DFT results

AlCu2InO4 in P2/m by PBE => bulk modulus 141 GPa
CdZn2S3 in P3m1 by revPBE+D3(BJ) => hole mass (harmonic mean over directions) 0.517 m_e
BaMoP2O8 in C2/m, +1.6% (001) biaxial strain, out-of-plane dimension fixed by r²SCAN+rVV10 (remark: doubtful: differences from other cells or methods may come from unequal k-meshes, smearings or other settings) => largest spin moment on one atom 1.758 μB [measured: unstrained BaMoP2O8 (monoclinic yavapaiite-type, C2/m): ordered moment = 1.42 μB (for Mo, 1.5 K, neutron powder diffraction)]
Co2Si-type Ni2Ge, sheared by +4.5% between the [010] and [001] axes by PET-OMat-S (machine-learned potential) => energy relative to the unstrained cell 3.375 meV/atom, shear stress 2.000 GPa
Ta2ZrN3 in P-6m2 by PBE => volume 11.4 Å³/atom
TaWSe4 in P2/m by rev-vdW-DF2 => density 8.911 g/cm³, mean distance to the nearest neighbour 2.574 Å, lattice constant a 5.856 Å, lattice constant b 3.391 Å, lattice constant c 6.388 Å, β of the conventional cell 90.27 ° [measured: W0.50Ta0.50Se2 (alloy, CdCl2 type, R-3m): density = 8.999 g/cm³ (powder, X-ray density)]
ordered Mg0.5Zn0.5O in Cm by PBEsol (remark: without LO-TO splitting) => highest zone-center phonon 546 cm-1
HfZrO4 in P-4m2, -1.5% biaxial strain in the (001) plane by LDA => volume 10.4 Å³/atom
ordered Ta0.25Nb0.75S2 in P2/m, (001)-plane biaxial strain: +2% by GFN1-xTB (tight binding) => density of states within about 0.4 eV of the Fermi level 0.957 states/eV per atom
VSiC2 in P3m1 by PBE => lowest optical phonon at the zone centre (negative if imaginary) 129.8 cm⁻¹
YBa2TaO6 in P4/mmm, at 12 GPa by HSE06@PBE => calculated smallest direct gap 2.303 eV [measured: YBa2TaO6 (Fm-3m) at ambient pressure: band gap = 4.6 eV (powder, diffuse reflectance)]
In5PAsSb3 in R3m by PBE+D3(BJ) => formation energy -0.06 eV/atom
KLaHf2O6 in P4/mmm by MACE-MPA-0+D3(BJ) (machine-learned potential) => elastic constant C44 77.65 GPa, Poisson's ratio (Hill average) 0.280, longitudinal speed of sound in a polycrystal 6.297 km/s, transverse speed of sound in a polycrystal 3.484 km/s, elastic Debye temperature 481.8 K
In2Ga4As5Sb in P3m1, uniaxial [11-20] strain of -2% by PBEsol => energy relative to the unstrained cell 2.963 meV/atom, uniaxial stress, positive in tension -1.753 GPa
BaNiO3-type BaZrSe3, under 2 GPa by MACE-MPA-0 (machine-learned potential) => lowest optical phonon at the zone centre (negative if imaginary) -38.55 cm⁻¹
stannite Cu2ZnSnSe4 by PBE (remark: doubtful: it includes the strain energy of another functional's geometry) => formation energy -0.39 eV/atom [measured: Cu2ZnSnSe4 (I-4): formation enthalpy = -391.91 kJ/mol, or -0.50773 eV/atom (298 K, calorimetry from elements)]